Calculated properties

1. Lu5Ni19B6 (P6/mmm, no. 191): GGA-PBE atomic volume 11.8 Å^3/atom; vs experiment: volume = 12.10 Å³/atom (diffraction)
2. K4CoO3 (Cc, no. 9): r²SCAN calculated band gap on the k-point mesh, which may exceed the true gap (0 if below 0.1 eV) 0.74 eV